A neutral missing Ca atom (Va_Ca) in Ca₂VIr₃ in P6₃/mmc (simulation box of 36 atoms) was studied in MVS, where its electronic DOS in a window of about ±0.4 eV centered on the Fermi energy equals 0.651 states/eV per atom.
Within r2SCAN, LaPdCuSn2 in Cmme is found to have an electronic DOS in a window of about ±0.4 eV centered on the Fermi energy of 0.418 states/eV per atom.
Within r2SCAN, the (100) surface of Na3AuO2 in P42/mnm (14.5 Å film) is found to have a conduction band minimum below the vacuum level of 1.90 eV.
The (11-20) surface of MgLaNi2As2 in P-3m1 (8.2 Å film) was studied in PBEsol, where its electronic DOS in a window of about ±0.2 eV centered on the Fermi energy equals 0.637 states/eV per atom.
A neutral missing Ba atom (VBa) (9-fold site) in Ba₃LaFe₂O₉ in P3̄m1 (simulation box of 30 atoms) was studied in r2SCAN+rVV10, where its electronic DOS in a window of about ±0.4 eV centered on the Fermi energy equals 0.153 states/eV per atom, its spin polarisation in the vicinity of the Fermi level equals -17.56 %, its total spin magnetic moment of the cell equals 12.02 Bohr magnetons and its largest single-site spin moment (m_max) equals 2.522 Bohr magnetons.
The (100) surface of ScHf2Si2 in P4/mbm (7.0 Å film) was studied in HSE06, where its computed energy gap equals 0.00 eV.
Within SCAN+rVV10, neutral antisite Bi on the U sublattice (BiU) in UBiTe in P4/nmm (simulation box of 24 atoms) is found to have an electronic DOS in a window of about ±0.4 eV centered on the Fermi energy of 2.123 states/eV per atom, a spin polarisation in the vicinity of the Fermi level of 89.60 %, a total spin magnetic moment of the cell of 18.64 Bohr magnetons and a largest single-site spin moment (m_max) of 2.688 Bohr magnetons.
ZrTi₂AgN in P4/mmm was studied in PBEsol+DMFT, where its largest long-lived d-shell local moment in the paramagnetic state equals 0.281 Bohr magnetons and its max. instantaneous d moment equals 1.612 Bohr magnetons.
YU₃Bi₄ in Pm3̄m was studied in HSE06, where its electronic DOS in a window of about ±0.4 eV centered on the Fermi energy equals 0.234 states/eV per atom, its spin polarisation in the vicinity of the Fermi level equals 70.92 %, its largest single-site spin moment (m_max) equals 2.812 Bohr magnetons and its energy of mixing ΔE_mix (reference states: UBi and YBi, both in space group Fm3̄m) equals 12.66 meV/atom.
Neutral interstitial H (Hᵢ) in BaAu₂GaAl in I4̄m2 (25-atom cell, μi = μi(pure element)) was studied in r2SCAN+SOC (remark: doubtful: it includes the strain energy of another functional's geometry), where its formation enthalpy equals -0.25 eV.
Within OFR2, a neutral missing O atom (VO) in Fr₅PtPoO₂ in P4/mmm (36-atom cell, μi = μi(pure element)) (remark: doubtful: it includes the strain energy of another functional's geometry) is found to have a formation enthalpy of 3.45 eV.
Within PET-MAD-S 1.6 (machine-learned potential), a Ba-for-Sr substitution (BaSr) in SrIrIn₂ in Cmcm (1 out of 8) is found to have a substitution energy of 0.20 eV.
MgBeSi₂P₄ in I4̄ was studied in HSE06, where its hole effective mass (harmonic mean over directions) equals 0.395 m_e.
Within HSE06+D3(BJ), an ultrathin sheet of Sb₂S₃ in P2₁/m (2 monolayers) is found to have a conduction band minimum below the vacuum level of 3.85 eV.
Within vdW-DF2, a sheet of KOsOCl4 in C2/m (1 layer) (remark: doubtful: it includes the strain energy of another functional's geometry) is found to have a ΔHf of -1.26 eV per atom.
Within HSE06, a (100)-oriented slab of AgZn₂GaS₄ (t_film ≈ 11 Å, surface ∥ parent {110}_tet, Te replacing the outermost S) is found to have an ionization potential of 5.87 eV.
Zr₄Co₃NiBi₄ in P4̄3m was studied in vdW-DF3-opt2, where its atomic volume equals 19.7 Å³/atom.
Within LDA, a neutral missing Bi atom (VBi) (site 1 of 2) in InBi₄Se₇ in P3̄m1 (36-atom cell, μi = μi(pure element)) (remark: doubtful: it includes the strain energy of another functional's geometry) is found to have a formation enthalpy of 0.87 eV.
Within r2SCAN, a Li-for-Ag substitution (LiAg) in PtAgCu₅Al in R3m (1 out of 4) is found to have a substitution energy of -0.84 eV.
BaCoSi in P4/nmm was studied in SOGGA, where its net spin moment equals 0.04 μB/atom.
Within N12, the (110) surface of Fe2NiGa in F-43m (8.0 Å film) is found to have an electronic DOS in a window of about ±0.2 eV centered on the Fermi energy of 0.817 states/eV per atom, a spin polarisation in the vicinity of the Fermi level of -35.80 % and a largest single-site spin moment (m_max) of 2.601 Bohr magnetons.
Ca2ZrSnPN3 in Pm was studied in HSE06 (remark: doubtful: it includes the strain energy of another functional's geometry), where its energy of mixing ΔE_mix (reference states: Ca₂ZrSnN₄ and Ca₂ZrSnP₄, both in space group P2/m) equals 181.1 meV/atom.
Within HSE06, TaMo₂C(112̄0) surface in P6₃/mmc (4.5 Å thick film) is found to have a computed energy gap of 0.00 eV.
Within HSE06+D3(BJ), I substituting for Te (site 2 of 3) in 1T'-TaTe2 in C2/m (1 in 18) (remark: doubtful: the cells may differ in a second way, such as a distortion that only some of them made, so their differences needn't come from the stated change) is found to have an electronic DOS in a window of about ±0.4 eV centered on the Fermi energy of 0.253 states/eV per atom.
Within LC-ωPBE, B substituting for Cu (site 1 of 2) in kesterite Cu2ZnGeS4 (1 in 8) is found to have a computed widest band gap in the vicinity of the Fermi level of 6.454 eV and a computed HOMO-LUMO energy gap ΔEHL of 6.454 eV. In experiments on undoped Cu2ZnGeS4 (I-4), the band gap is 2.07 eV (300 K, optical transmission).
A Hg-for-Ag substitution (HgAg) in rock-salt AgCl in Fm3̄m (1 out of 16) was studied in r2SCAN+rVV10, where its computed widest band gap in the vicinity of the Fermi level equals 0.494 eV and its computed HOMO-LUMO energy gap ΔEHL equals 0.000 eV. Experimentally, undoped AgCl (Fm-3m) has a band gap of 3.28 eV.
An ultrathin sheet of Hf₂Zr₂VSe₁₀ in C2/m (1L nanosheet) was studied in PBEsol+DMFT, where its largest long-lived d-shell local moment in the paramagnetic state equals 1.353 Bohr magnetons, its max. instantaneous d moment equals 2.039 Bohr magnetons and its quasiparticle mass enhancement 1/Z equals 2.380.
Within SevenNet-0 (machine-learned potential), Zn₂SnO₄(110) surface in Cmmm (9.6 Å thick film) is found to have a surface energy γ of 0.35 J/m^2.
LiScAuAl(110) surface in F4̄3m (6.8 Å thick film) was studied in r2SCAN, where its surface energy γ equals 1.36 J/m^2.
Within PBEsol, Pb substituting for Ta in TaMn2Ge in P4/mmm (1 in 8) (remark: doubtful: the average over energy may be far from the value at the Fermi level itself, and can even change the other way) is found to have a spin polarisation in the vicinity of the Fermi level of -51.31 %.
Within r2SCAN, neutral antisite Pt on the Ge sublattice (PtGe) (next to 3 Pd and 6 Pt) in PdPtGe in P31m (simulation box of 27 atoms) is found to have an electronic DOS in a window of about ±0.4 eV centered on the Fermi energy of 0.452 states/eV per atom.
Within PBEsol, neutral antisite Se on the Te sublattice (SeTe) (site 1 of 2) in Ge₄SeTe₃ in Pm (32-atom cell, μi = μi(pure element)) is found to have a formation enthalpy of -0.25 eV.